Within HSE06, a (10$\bar{1}$1)-oriented surface of As$_{2}$O$_{6}$Sr [P6$_{3}$/mcm] (5.9 Å film) is found to have a calculated direct band gap of 5.053 eV.

Within PBEsol, a (11$\bar{2}$0)-oriented surface of Al$_{3}$In$_{2}$P$_{5}$ [R3m] (4.0 Å film) is found to have a calculated direct band gap of 2.147 eV.

A (010)-oriented surface of AlNbO$_{4}$ [C2/c] (5.0 Å film) was studied in SOGGA, where its calculated direct band gap equals 3.489 eV.

A (11$\bar{2}$0)-oriented surface of HgS$_{2}$Sn [R$\bar{3}$m] (5.4 Å film) was studied in HSE06, where its calculated direct band gap equals 1.561 eV.

F$_{3}$GeK [P2$_{1}$/m] was studied in sX-LDA, where its calculated direct band gap equals 4.878 eV.

A (010)-oriented surface of MgPb$_{2}$Se$_{5}$Sn$_{2}$ [Imm2] (12.0 Å film) was studied in HSE06, where its calculated direct band gap equals 1.361 eV.

Within r²SCAN, a (010)-oriented surface of Li$_{2}$O$_{3}$Ta [C2/m] (4.4 Å film) is found to have a calculated direct band gap of 2.645 eV.

Within HSE06+D3, a 2D sheet of Hf$_{4}$Se$_{9}$SnTe [Cm] (2 layers) is found to have a calculated direct band gap of 1.049 eV.

Within PBEsol, a (100)-oriented surface of Ag$_{2}$AuS$_{4}$V [I$\bar{4}$2m] (5.5 Å film) is found to have a calculated direct band gap of 1.107 eV.

Within N12-SX, a sheet of ZrSe2 [R-3m] (3 layers) is found to have a calculated direct band gap of 1.965 eV. Experiment gives bulk ZrSe2 (P-3m1) a smallest direct gap of 1.61 eV.

A (010)-oriented surface of AgCaSb [Pnma] (6.8 Å film) was studied in r²SCAN, where its calculated direct band gap equals 0.673 eV.

Within PBEsol, Hg$_{2}$SiTe$_{4}$ [I$\bar{4}$2m] is found to have a calculated direct band gap of 0.708 eV.